First-principles data

Formula, Symmetry, System, Method, Remark, Calculated band gap Eg [eV], measured
Cr₅NiS₈, "P2/m, No. 10", -, HSE06 hybrid DFT, doubtful, 0.0, -
Zr₂TiS₄Se₂, "P3m1, No. 156", +2% uniaxial strain along [11-20], N12-SX, -, 0.7, -
Sr₂MnBr₆, "R3̄, No. 148", on the lattice of Ca2MnBr6, evGW@r2SCAN, -, 6.1, -
TaTiSi₄, "P2/c, No. 13", -, HSE06 hybrid DFT, -, 0.0, -
Pt₂NiAgCo₈, "P2/m, No. 10", -, HISS, -, 0.0, -
tungsten diselenide, "P6̄m2, No. 187", +1.8% shear strain between [11-20] and [1-100], DFT-LDA, -, 1.1, "unstrained WSe2 (2H, P63/mmc): band gap 1.2 eV"
Ce2O2Cl5, Cmmm, "-2.25% biaxial strain in the (010) plane, other dimensions held", MS0, -, 0.0, -
AsS₂, "C2/m, No. 12", -, vdW-DF-C09, -, 0.8, -
Ti3Si5C8, P3m1, -1% biaxial strain in the (11-20) plane, HSE06 hybrid DFT, -, 1.5, -
Ag₃Au₃O₄, "R3̄m, No. 166", -, r2SCAN meta-GGA, -, 0.0, -
Cd2ZnS2Te, P3m1, +0.75% uniaxial strain along [1-100], HSE06 hybrid DFT, -, 0.5, -
Au₆Ge₅, "C2/m, No. 12", -, HSEsol, -, 0.0, -
Au₃AlSbP, "P2₁/m, No. 11", -, HSE06 hybrid DFT, -, 0.0, -
TaNbRu₃, "Cmcm, No. 63", -, r2SCAN meta-GGA, -, 0.0, -
LuNiPb, "P6₃mc, No. 186", at 8 GPa, SCAN, -, 0.0, -
Ir₄Rh₅Ni, "P4/mmm, No. 123", "-1.5% uniaxial strain along [001], other dimensions held", GGA-PBEsol, -, 0.0, -